* CsSb2Se4 (P-1, No. 2), biaxially strained by +2% in the (001) plane: PBE+D3(BJ) electron effective mass m* 0.67 m₀
* PdPtGeSi (P21/m, No. 11), biaxially strained by +0.5% in the (100) plane: r2SCAN mean density of states in a window of roughly ±0.2 eV centred on E_F 0.262 states/eV per atom, energy relative to the unstrained structure 0.562 meV/atom, mean in-plane stress (negative in compression) 1.170 GPa
* intermetallic MnCoPd3Cu3 (P-4m2, No. 115): LDA mean density of states in a window of roughly ±0.2 eV centred on E_F 1.147 states/eV per atom, spin polarisation near the Fermi level -70.45 %, maximum spin magnetic moment on a single atom 3.716 Bohr magnetons
* fluorite-type SnO2: PET-OMat-S (machine-learned potential) lowest ω_opt(Γ) (< 0 if imaginary) 284.1 cm^-1
* ordered Si0.125Ge0.875 (P-43m, No. 215), biaxially strained by -1% in the (001) plane: SevenNet-l3i5 (machine-learned potential) mean atomic volume 23.0 Å3/atom
* Al3NAs2 (I-4m2, No. 119): PBEsol G_VRH 46.50 GPa, Hill Young's modulus E_H 119.9 GPa, stiffness matrix element C11 178.9 GPa, stiffness matrix element C12 56.21 GPa, stiffness matrix element C13 72.89 GPa
* VWO5 (I4mm): PBE mean density of states in a window of roughly ±0.2 eV centred on E_F 0.335 states/eV per atom
* Fe3PtNi2 (C2/m): PBE smallest first-neighbour distance of iron 2.508 Å, longest Fe bond length in the first coordination shell 2.681 Å
* beta-SbO2 (C2/c, No. 15), uniaxial strain ε = +1.5% along [100]: PET-OMAD-S+D3(BJ) (machine-learned potential) mean atomic volume 12.5 Å3/atom; vs experimental value: unstrained SbO2 (C2/c): volume = 12.66 Å³/atom (diffraction)
* Nb2O5 (niobium oxide) (I4/mmm, No. 139): PBE0+D3(BJ) calculated smallest direct gap 3.103 eV; vs experimental value: Nb2O5 (orthorhombic T-phase, Pbam): band gap = 3.42 eV (powder, UV-vis spectroscopy)
* Mn6ZnSnC2 (manganese zinc tin carbide) (P4/mmm, No. 123): SCAN net magnetization 1.31 μ_B/atom; vs experimental value: MnSn0.166667Zn0.166667C0.333333 (alloy, Pm-3m): saturation moment per atom = 0.192 μB (1.8 K, isothermal magnetization M(H))
* Sr6SnPbO2 (strontium tin lead oxide) (Fm-3m, No. 225), keeping the Ca6SnPbO2 lattice: PBE mean nearest-neighbour (NN) spacing 2.633 Å, Sr-site bond length averaged over the 2 nearest neighbours 2.432 Å
* Pt5InSi (P4/mmm): PBE (remark: without LO-TO splitting) highest-frequency Γ mode without LO–TO splitting 351 cm^-1
* GeSi3 (R3m): PBEsol lattice constant a 3.881 Å, cell parameter along the c axis 75.98 Å, mass per unit volume 3.154 g/cc, mean nearest-neighbour (NN) spacing 2.361 Å, smallest first-neighbour distance of silicon 2.344 Å, longest Si bond length in the first coordination shell 2.403 Å
* Sr2GaNbO6 (strontium gallium niobium oxide) (P4/mmm, No. 123): PBEsol calculated band gap 0.76 eV; vs experimental value: Sr2GaNbO6 (I4/m): band gap = 3.8 eV (powder, diffuse reflectance)
* FeOCl-type ZrNBr, keeping the ZrNI lattice: LDA (VWN) calculated band gap 1.68 eV